Calculated properties

formula & space group & system & method & result & lab value \\
\hline
palladium platinum silver oxide (PdPt$_2$AgO$_6$) & Cmmm & +1.6% biaxial strain in the (001) plane & DFT (r2SCAN) & electronic DOS in a window of about ±0.2 eV centered on the Fermi energy 0.394 states/eV per atom; ΔE vs. the undeformed cell 6.206 meV/atom; average in-plane stress (tensile positive) 5.437 GPa & - \\
nickel telluride (Ni$_3$Te$_4$) & R-3m & at 15 GPa & optB88-vdW & electronic DOS in a window of about ±0.2 eV centered on the Fermi energy 0.630 states/eV per atom & - \\
Bi2 Ga3 P1 & P4/mmm & - & hybrid DFT (HSE06) & electronic DOS in a window of about ±0.2 eV centered on the Fermi energy 0.401 states/eV per atom; c$_{11}$ 111.7 GPa; c$_{12}$ 31.90 GPa; c$_{13}$ 37.69 GPa; c$_{33}$ 63.48 GPa; c$_{44}$ -0.19 GPa & - \\
zirconium tantalum gallium carbide (ZrTaGaC) & P-3m1 & - & DFT-LDA & electronic DOS in a window of about ±0.2 eV centered on the Fermi energy 0.291 states/eV per atom & - \\
2H-niobium disulphide & - & - & rMS-RPBEl & electronic DOS in a window of about ±0.2 eV centered on the Fermi energy 0.884 states/eV per atom & - \\
intermetallic Zr$_2$Ir$_2$SnAl & P-6m2 & - & DFT-LDA & electronic DOS in a window of about ±0.2 eV centered on the Fermi energy 0.638 states/eV per atom & - \\
intermetallic VRh$_2$ & I4/mmm & on the lattice of CrRh2 & hybrid DFT (HSE06) & electronic DOS in a window of about ±0.2 eV centered on the Fermi energy 0.631 states/eV per atom; Fermi velocity averaged over the Fermi surface 6.462 10⁵ m/s; G$_{VRH}$ 114.1 GPa; E$_{Hill}$ 306.7 GPa; c$_{11}$ 576.6 GPa; c$_{12}$ 163.4 GPa & - \\
cobalt phosphide (Co$_3$P$_4$) & Immm & - & DFT (r2SCAN) & electronic DOS in a window of about ±0.2 eV centered on the Fermi energy 0.647 states/eV per atom & - \\
PdGe (palladium monogermanide) & Cmcm & - & DFT (PBEsol) & electronic DOS in a window of about ±0.2 eV centered on the Fermi energy 0.504 states/eV per atom; G$_{VRH}$ 29.59 GPa; E$_{Hill}$ 83.07 GPa; c$_{11}$ 156.0 GPa; c$_{12}$ 137.1 GPa; c$_{13}$ 123.2 GPa & - \\
intermetallic Pt$_8$Al & I4/mmm & - & DFT-LDA & electronic DOS in a window of about ±0.2 eV centered on the Fermi energy 0.877 states/eV per atom & - \\
O1 S1 Y2 Zr6 & Fm-3m & - & hybrid DFT (HSE06) & electronic DOS in a window of about ±0.2 eV centered on the Fermi energy 0.316 states/eV per atom & - \\
S2 Se2 Ta1 V1 & R3m & - & rev-vdW-DF2+SOC & electronic DOS in a window of about ±0.2 eV centered on the Fermi energy 0.653 states/eV per atom; maximum local spin moment 0.738 Bohr magnetons; largest single-atom μ$_{orb}$ (magnitude) 0.005 Bohr magnetons & - \\
intermetallic RuCu$_3$Ni$_5$ & I-4m2 & - & DFT (r2SCAN) & electronic DOS in a window of about ±0.2 eV centered on the Fermi energy 1.093 states/eV per atom; spin polarisation near the Fermi level -68.34 %; maximum local spin moment 1.658 Bohr magnetons & - \\
L10 iron platinum & P4/mmm & +3% shear strain between [110] and [001] & revTPSS & electronic DOS in a window of about ±0.2 eV centered on the Fermi energy 0.620 states/eV per atom; Fermi velocity averaged over the Fermi surface 5.289 10⁵ m/s; spin polarisation near the Fermi level -39.05 %; maximum local spin moment 2.921 Bohr magnetons; ΔE vs. the undeformed cell 4.974 meV/atom; stress in shear 3.917 GPa & FePt (P4/mmm): ordered moment 2.8 μB (for Fe, by neutron diffraction, on a bulk sample) \\
Hf2ZrSe4Te2 & Cm & at 8 GPa & rev-vdW-DF2 & electronic DOS in a window of about ±0.2 eV centered on the Fermi energy 0.263 states/eV per atom & - \\
intermetallic W$_2$Ru$_5$Pt & Amm2 & - & DFT (PBEsol) & electronic DOS in a window of about ±0.2 eV centered on the Fermi energy 0.657 states/eV per atom; G$_{VRH}$ 196.4 GPa; E$_{Hill}$ 494.1 GPa; Poisson's ratio (Hill) 0.258; polycrystalline P-wave velocity 6.168 km s⁻¹; transverse wave speed c$_T$ in a polycrystalline solid 3.522 km s⁻¹ & - \\